With r²SCAN, we obtain for orthorhombic silver metasilicate(021) (P212121) (remark: may be polar) a surface energy of 0.87 J/m².
Calculations on orthorhombic LiB6C(031) (Amm2) with r2SCAN+rVV10 (remark: may be polar) yield a surface energy of 3.21 J/m².
Calculations on Y16CrSe15S16 (Cm) with r²SCAN yield a formation energy of -1.96 eV per atom.
With r²SCAN, we obtain for trigonal strontium tantalum oxide (Sr4Ta2O9) (P-3c1) a density of 6.21 g/cm³, an energy above competing phases of 42 meV/atom and a cohesive energy of 6.46 eV/atom.
Calculations on LaAg(CO3)2 (Pmc21) with PBE0 yield a theoretical band gap of 5.02 eV.
Calculations on monoclinic lanthanum tin telluride (La3SnTe2) (C2/c) with r2SCAN+rVV10 yield a magnetic moment of 0.00 μB per atom.
Calculations on HfTaSe4 (Pm) with r²SCAN yield a bulk modulus of 31 GPa.
With r²SCAN, we obtain for the (1-21) face of triclinic iron germanide (Fe13Ge2) (P-1) a work function of 4.69 eV.
Calculations on orthorhombic Sr-Sn compound Sr2Sn(111) (Pnma) with r²SCAN yield a surface energy of 0.60 J/m².
With HSE06 with spin-orbit coupling where it matters, over all directions, we obtain for ZrTaN3 (Pnma) (carriers: electrons) an electron effective mass of 0.77 electron masses.
Calculations on orthorhombic thallium indium gallium telluride (TlIn2GaTe4) (I222) with r2SCAN+rVV10 yield a volume of 31.4 Å³ per atom.
Calculations on orthorhombic HfGeSe3 (Pnma) with DD-r2SCANH with spin-orbit coupling yield an excess of the least direct gap over the band gap by DD-r2SCANH of 0.01 eV.
Calculations on the (10-3) surface of Rh7In3 (P21/m) with r²SCAN yield a work function of 4.56 eV.
With r²SCAN, we obtain for orthorhombic bismuth molybdenum oxide (BiMoO4) (Cmcm) a volume of 13.5 Å³ per atom.
With HSE, we obtain for orthorhombic NaGe3P3 (Pmc21) a theoretical band gap of 1.79 eV. In experiments on it, the optical gap is 2.06 eV (at an unstated temperature, by diffuse reflectance).
With r2SCAN (on a learned potential's structures, which DFT didn't relax again where its forces were small, with any size correction from that potential's own relaxations), we obtain for malayaite (CaSnSiO5) a migration barrier for interstitial Cu along the easiest path of 0.87 eV.